Simulation summary

| Compound | Space group | System | measured | Theory | Remark | Result |
|---|---|---|---|---|---|---|
| CaMgSi | Pnma | +0.8% uniaxial strain along [001] | - | DFT (PBE) | - | energy relative to the unstrained cell 0.330 meV/atom; uniaxial stress, positive in tension 0.587 GPa |
| ReO3-type tungstic oxide | - | biaxial ε$_{∥}$ = -0.8%, (111) plane | unstrained WO3 (Pm-3m): a = 3.772 Å (powder); unstrained WO3 (monoclinic, P21/c): density 7.2 g/cm³ | DFT (PBEsol) | - | lattice constant a 3.800 Å; density 7.019 g/cm³; mean distance to the nearest neighbour 1.900 Å; shortest distance from W to its first shell of neighbours 1.900 Å; longest distance from W to its first shell of neighbours 1.900 Å; strain normal to the (111) plane 0.959 % |
| Mg$_{3}$CTe | Pm$\bar{3}$m, No. 221 | biaxial ε$_{∥}$ = +2.4%, (001) plane | - | DFT (PBEsol) | - | volume 18 Å³ per atom |
| Pb$_{3}$HfTi$_{2}$O$_{9}$ | Cmmm, No. 65 | - | - | r2SCAN meta-GGA | - | volume 13 Å³ per atom |
| ordered Mg$_{0.5}$Zn$_{0.5}$HfO$_{3}$ | R3, No. 146 | - | - | DFT (PBE) | doubtful | hole mass (harmonic mean over directions) 2.146 m_e |
| Zn6MnO8 | Fm-3m | - | - | SevenNet-l3i5 (machine-learned potential) | - | lowest optical phonon at the zone centre (negative if imaginary) 44.02 cm⁻¹ |
| GeSiN$_{2}$O | Cc, No. 9 | - | - | DFT (PBEsol) | doubtful | hole mass (harmonic mean over directions) 5.093 m_e |
| Mg$_{4}$PBr$_{5}$ | P$\bar{6}$2m, No. 189 | - | - | DFT (PBE) | - | lowest optical phonon at the zone centre (negative if imaginary) 46.27 cm⁻¹; mean electronic relative permittivity 3.778; long-wavelength refractive index (mean over directions) 1.944; birefringence (extraordinary less ordinary index) 0.131 |
| SrHg$_{2}$SnO$_{5}$ | P3m1, No. 156 | - | - | PBE+D3(BJ) | doubtful | density of states within about 0.2 eV of the Fermi level 0.120 states/eV per atom |
| ordered Ge$_{0.75}$Si$_{0.25}$ | P3m1, No. 156 | biaxial ε$_{∥}$ = -1.5%, (0001) plane | - | rev-vdW-DF2 | - | computed smallest direct gap 0.338 eV |
| CuAl2-type AgIn$_{2}$ | - | biaxial ε$_{∥}$ = +2.4%, (100) plane | unstrained AgIn2 (CuAl2 type, I4/mcm): a = 6.883, c = 5.615 Å | DFT (PBEsol) | - | lattice constant c 5.724 Å; density 8.462 g/cm³; mean distance to the nearest neighbour 2.911 Å; shortest distance from In to its first shell of neighbours 2.936 Å; longest distance from In to its first shell of neighbours 3.719 Å; strain normal to the (100) plane -2.468 % |
| trigonal Se | P3121 | +1% uniaxial strain along [11-20] | - | r2SCAN+D3(BJ) | - | mean electron mass 0.22 electron masses |
| GaAlSb2 | P-4m2 | - | - | PET-OMAD-S (machine-learned potential) | without LO-TO splitting | top optical phonon 323 cm⁻¹ |
| IrCo | R$\bar{3}$m, No. 166 | biaxial ε$_{∥}$ = -0.8%, (0001) plane | - | PET-OMat-S (machine-learned potential) | - | volume 13 Å³ per atom |
| Fe$_{4}$Co$_{5}$Ni | P4/mmm, No. 123 | +3% axial strain along [100] at fixed cross-section | - | r2SCAN meta-GGA | - | net moment 2.1 μB per atom |
| ordered Cd$_{0.5}$Zn$_{0.5}$Te | Cm, No. 8 | - | - | r2SCAN meta-GGA | - | volume 32 Å³ per atom |
| MgGe$_{2}$HfO$_{5}$ | P3m1, No. 156 | - | - | rev-vdW-DF2 | - | hole mass (harmonic mean over directions) 4.677 m_e |
| Hf$_{2}$NbCN$_{2}$ | Immm, No. 71 | - | - | DFT (PBEsol) | - | density of states within about 0.2 eV of the Fermi level 0.310 states/eV per atom |
| ordered Mg$_{0.25}$Zn$_{0.75}$O | P3m1, No. 156 | biaxial ε$_{∥}$ = -1%, (0001) plane | - | DFT (PBEsol) | - | volume 12 Å³ per atom |
| TaVO5 | I4mm | - | TaVO5 (Pnma): volume 16.19 Å³/atom (diffraction) | PET-MAD-S 1.6 (machine-learned potential) | - | volume 17 Å³ per atom |
| 6H-carborundum | P6$_{3}$mc, No. 186 | initial space group P63mc, form 1 | formation enthalpy -65.2 kJ/mol, or -0.338 eV/atom (6H, 298 K) | DFT (PBE) | - | energy of formation -0.3 eV per atom |
| ordered Ba$_{0.5}$Sr$_{0.5}$Zr$_{0.5}$Ti$_{0.5}$O$_{3}$ | Pmmm, No. 47 | uniaxial strain ε = -0.8% along [010] | - | DFT (PBE) | - | longest distance from Sr to its first shell of neighbours 2.894 Å; mean transverse strain 0.198 % |
| Hf2ZrCAs | R3m | - | - | PET-MAD-S 1.6 (machine-learned potential) | - | energy of formation -0.8 eV per atom |
| ZnSnN2 | R3m | - | - | DFT (PBEsol) | - | volume 14 Å³ per atom |